Simulation summary

With LDA+SOC, we obtain for trigonal IrTlTe₂ in P-3m1 a cell volume per atom of 25.9 A^3/atom.
Calculations on orthorhombic NiZr₂P in Amm2 with PET-OMat-S (machine-learned potential) yield a cell volume per atom of 16.7 A^3/atom.
Calculations on tetragonal Bi₃O₄Br in P4/mmm with DFT-LDA yield a cell volume per atom of 17.2 A^3/atom. Measurements on Bi3O4Br (Pnna) find a volume of 19.23 Å³/atom (diffraction).
Calculations on orthorhombic Ca₄SSe₃ in Cmmm (-2.4% (001) biaxial strain) with PET-OMAD-S (machine-learned potential) yield a cell volume per atom of 23.7 A^3/atom.
Calculations on rhombohedral Sn₂LaNaO₆ in R3 with SCAN+rVV10 yield a cell volume per atom of 12.7 A^3/atom.
Calculations on orthorhombic W₄MoTa₃ in Cmmm with r2SCAN+D3(BJ)-ATM yield a cell volume per atom of 16.4 A^3/atom.
Calculations on trigonal MoW₂Ta₂N₅ in P3m1 with AM05 yield a cell volume per atom of 10.2 A^3/atom.
Calculations on monoclinic Ge₅SSe₄ in C2/m with AM05 yield a cell volume per atom of 21.1 A^3/atom.
With r2SCAN+rVV10, we obtain for GaSnSe3 in P-31m (-0.75% biaxial strain in the (0001) plane) a cell volume per atom of 25.6 A^3/atom.
With r2SCAN meta-GGA, we obtain for tetragonal Be₂HgMg₂S₅ in I-4m2 (at p = 1.5 GPa) a cell volume per atom of 19.2 A^3/atom.
Calculations on rhombohedral Pd₃MoSe₈ in R-3 with SevenNet-l3i5 (machine-learned potential) yield a cell volume per atom of 20.3 A^3/atom.
With DFT (PBEsol), we obtain for beta-NbH a cell volume per atom of 10.1 A^3/atom.
Calculations on hexagonal MgPbSSe in P6₃mc (at p = 1 GPa) with DFT-LDA yield a cell volume per atom of 25.2 A^3/atom.
With MACE-MPA-0 (machine-learned potential), we obtain for trigonal BiTa₂K₃O₉ in P-3m1 (+1.5% (0001) biaxial strain) a cell volume per atom of 14.1 A^3/atom.
With r2SCAN meta-GGA, we obtain for orthorhombic PtIrMoW in Pmmm a cell volume per atom of 15.0 A^3/atom.
With PET-OMAD-S+D3(BJ) (machine-learned potential), we obtain for rhombohedral GeCl₃ in R-3 a cell volume per atom of 28.3 A^3/atom.
With LAK, we obtain for tetragonal PbPt₂Ti₂Si in P-4m2 a cell volume per atom of 19.3 A^3/atom.
With DFT (PBEsol), we obtain for tetragonal NiPd₂IrGe₂ in P-4m2 a cell volume per atom of 14.3 A^3/atom.
Calculations on hexagonal SnNbTiC in P6₃mc with DFT-LDA yield a cell volume per atom of 14.8 A^3/atom.
Calculations on trigonal B₆P₂AsSb₃ in P3m1 (-2.4% (10-10) biaxial strain) with r2SCAN meta-GGA yield a cell volume per atom of 14.6 A^3/atom.
Calculations on BeMg2Zn2Te5 in R3m (-1.2% uniaxial strain along [1-100]) with PET-OMAD-S+D3(BJ) (machine-learned potential) yield a cell volume per atom of 27.6 A^3/atom.
Calculations on orthorhombic CdMg₂O₃ in Cmcm with PET-OMat-S (machine-learned potential) yield a cell volume per atom of 11.2 A^3/atom.
With AM05, we obtain for rhombohedral Mg₃Cd₂S₂Te₃ in R3m (+2% (0001) biaxial strain) a cell volume per atom of 30.5 A^3/atom.
Calculations on HfPbSe3Te in P3m1 with vdW-DF3-opt1 yield a cell volume per atom of 27.1 A^3/atom.